Calculated properties

C<sub>10</sub>H<sub>12</sub>As<sub>2</sub>O<sub>8</sub>S<sub>2</sub> [P-1, No. 2] was studied in r2SCAN+D3(BJ), where its computed smallest direct gap equals 1.479 eV.

ordered Ga<sub>0.4</sub>Sc<sub>0.6</sub>N [C2/m, No. 12] was studied in SevenNet-l3i5 (machine-learned potential), where its formation energy equals -1.2 eV per atom.

Sn2SiC [R3m] was studied in DFT (r2SCAN), where its formation energy equals 0.5 eV per atom.

YGaBr<sub>6</sub> [Fm-3m, No. 225] was studied in hybrid DFT (HSE06), where its bulk modulus equals 35 GPa.

CaNa<sub>2</sub>Se<sub>2</sub> [P-3m1, No. 164] was studied in PET-OMAD-S (machine-learned potential), where its elastic constant C44 equals 23.45 GPa, its Poisson's ratio (Hill average) equals 0.259, its longitudinal speed of sound in a polycrystal equals 4.306 km/s, its transverse speed of sound in a polycrystal equals 2.456 km/s and its elastic Debye temperature equals 276.9 K.

In<sub>2</sub>BiTe [R-3m, No. 166] was studied in r2SCAN+D4, where its density of states within about 0.2 eV of the Fermi level equals 0.343 states/eV per atom and its mean Fermi velocity equals 10.12 10⁵ m/s.

CsCl-type RhIn [Pm-3m, No. 221] (+0.5% [111] uniaxial strain) was studied in DFT-PBEsol, where its volume equals 16 Å³ per atom. When unstrained RhIn (Pm-3m) is measured, the volume is 16.32 Å³/atom (diffraction).

Within HISS, Co7AgCuSn3 [Imm2] is found to have a net magnetic moment of 1.0 μB per atom.

Within PET-OMAD-S (machine-learned potential), Mg3Zn3S4Se2 [P3m1] is found to have a bulk modulus of 60 GPa.

Within hybrid DFT (HSE06), Pb<sub>3</sub>O<sub>4</sub> [Pbam, No. 55] (biaxially strained by -0.5% in the (001) plane) is found to have a mean electron effective mass of 0.47 electron masses.

SnGe<sub>5</sub>Se<sub>5</sub>Te [P2/m, No. 10] (pressurized to 1 GPa) was studied in DFT (LDA), where its computed band gap equals 0.0 eV.

PdNiCuIn [Pmmm, No. 47] was studied in SevenNet-0 (machine-learned potential), where its lowest optical phonon at the zone centre (negative if imaginary) equals 78.00 cm⁻¹.

Within HISS, SrNb<sub>2</sub>O<sub>5</sub> [Cmmm, No. 65] is found to have a density of states within about 0.4 eV of the Fermi level of 0.127 states/eV per atom.

Mg<sub>2</sub>LuAu<sub>2</sub>Ga<sub>2</sub> [R-3m, No. 166] was studied in vdW-DF-cx, where its computed band gap equals 0.0 eV.

KMg<sub>4</sub>PAs<sub>2</sub> [P4/mmm, No. 123] was studied in DFT (LDA), where its mean electron effective mass equals 0.37 electron masses.

BiCuO2 [R-3m] was studied in GAM, where its elastic constant C13 equals 72.17 GPa, its elastic constant C33 equals 174.9 GPa, its elastic constant C44 equals 12.17 GPa, its Poisson's ratio (Hill average) equals 0.379, its longitudinal speed of sound in a polycrystal equals 4.158 km/s and its transverse speed of sound in a polycrystal equals 1.839 km/s.

Within MACE-MPA-0 (machine-learned potential), La<sub>4</sub>SnAsTe<sub>2</sub> [P2/m, No. 10] is found to have a shear modulus (Hill average) of 29.28 GPa, a Young's modulus (Hill average) of 73.72 GPa, a Poisson's ratio (Hill average) of 0.259, a longitudinal speed of sound in a polycrystal of 3.809 km/s, a transverse speed of sound in a polycrystal of 2.172 km/s and an elastic Debye temperature of 222.7 K.

Al<sub>2</sub>Te<sub>3</sub> [R-3c, No. 167] was studied in DFT (r2SCAN), where its computed smallest direct gap equals 0.647 eV. When Al2Te3 (hexagonal, P63mc) is measured, the band gap is 2.2 eV.

SnS<sub>2</sub> [Fd-3m, No. 227] ([001], [110] shear strain component = +2.4%) was studied in hybrid DFT (HSE06), where its mean distance to the nearest neighbour equals 2.561 Å, its shortest distance from S to its first shell of neighbours equals 2.555 Å and its longest distance from S to its first shell of neighbours equals 2.576 Å.

Within DFT-PBEsol, C40 MoSi<sub>2</sub> (-1.5% [0001] uniaxial strain) is found to have a computed band gap of 0.0 eV.

Within vdW-DF2, Pt<sub>5</sub>Ni<sub>3</sub> [P4/mmm, No. 123] (AFM stacking of FM (110) layers) is found to have a density of states within about 0.4 eV of the Fermi level of 1.655 states/eV per atom and a largest spin moment on one atom of 0.258 μB.

Within SevenNet-l3i5 (machine-learned potential), ordered Al<sub>0.6</sub>Ga<sub>0.4</sub>N [I-4m2, No. 119] is found to have an elastic constant C44 of 155.5 GPa, a Poisson's ratio (Hill average) of 0.267, a Vickers hardness (empirical estimate) of 15.67 GPa, a longitudinal speed of sound in a polycrystal of 8.652 km/s, a transverse speed of sound in a polycrystal of 4.879 km/s and an elastic Debye temperature of 725.1 K.

Within BLYP, NbV<sub>5</sub>C<sub>4</sub> [P4/m, No. 83] is found to have a computed band gap of 0.0 eV.

A-type Lu<sub>2</sub>O<sub>3</sub> [P-3m1, No. 164] was studied in DFT-PBEsol, where its volume equals 13 Å³ per atom. When Lu2O3 (I213) is measured, the volume is 14.02 Å³/atom (diffraction).

KAuS<sub>2</sub> [Cmcm, No. 63] (lattice fixed to that of RbAuS<sub>2</sub>) was studied in DD-r2SCANH, where its computed band gap equals 2.6 eV.

Within DFT-PBEsol, Cd5SeTe4 [I-4] is found to have a mean electron effective mass of 0.05 electron masses.

Within DFT (LDA), Ti<sub>4</sub>Mn<sub>3</sub>Rh [P4/mmm, No. 123] (-4.5% [110] uniaxial strain) is found to have a density of states within about 0.2 eV of the Fermi level of 0.840 states/eV per atom.

Within DFT (r2SCAN), Mo<sub>2</sub>VSi<sub>2</sub> [P4/mbm, No. 127] is found to have a formation energy of -0.4 eV per atom.

RbNbI<sub>5</sub>Cl [P1, No. 1] was studied in GW (G₀W₀@r2SCAN), where its computed band gap equals 1.6 eV.

Within MACE-MPA-0 (machine-learned potential), Cs<sub>2</sub>Rb<sub>2</sub>KCuBi<sub>2</sub> [R-3m, No. 166] (remark: without LO-TO splitting) is found to have a highest zone-center phonon frequency of 179 cm⁻¹.

Zn<sub>4</sub>S<sub>2</sub>SeTe [Pm, No. 6] was studied in hybrid DFT (HSE06), where its computed smallest direct gap equals 1.657 eV and its hole mass (harmonic mean over directions) equals 0.335 m_e.

Within LDA+SOC, YRuPO [P4/nmm, No. 129] (biaxially strained by -0.5% in the (001) plane) is found to have a computed band gap of 0.0 eV.